Task: estimate the HSE06@PBE result for CdHgZnTe3 [Cm].
Answer: calculated direct band gap 0.872 eV

Q: What does GGA-PBE give for a (010)-oriented surface of FeCoB2 [P2_1/m] (7.5 Å film)?
A: The average distance from each atom to its closest neighbor is 1.932 angstrom, the film thickness (nucleus to nucleus) is 5.932 angstrom and the smallest interatomic separation is 1.780 angstrom.

Task: estimate the r²SCAN result for C_Sn (site 5 of 5) in Sn5Si3 [Cm] (5% C).
Answer: unit cell dimension a 15.88 angstrom, lattice parameter b 4.263 angstrom, lattice constant c 7.406 angstrom, avg. dopant–NN distance (4 neighbors) 2.311 angstrom and volume change per atom -4.568 %

Q: What does GGA-PBE give for a (11-20)-oriented surface of Pb3CdTe4 [R-3m] (11.2 Å film)?
A: The EA is 3.75 eV.

Q: What does DFT-LDA give for a sheet of 1T-TiSe2 (4 layers)?
A: The average DOS within approximately ±0.2 eV of the Fermi level is 0.324 states/eV per atom.

Task: estimate the GGA-PBE result for ZrTiGe2Si2 [F222].
Answer: unit cell dimension a 5.081 angstrom, lattice parameter b 8.679 angstrom and lattice constant c 8.918 angstrom

Task: estimate the GGA-PBEsol result for As_Ge (site 1 of 3) in Sn2Si2CGe3 [R3m] (1 in 12).
Answer: average DOS within approximately ±0.4 eV of the Fermi level 0.171 states/eV per atom

Task: estimate the revPBE result for Lu2Si2O7 [C2/m].
Answer: calculated direct band gap 5.001 eV
In experiments on it, the optical gap is 7.15 eV (10 K, exciton peak in synchrotron VUV luminescence excitation).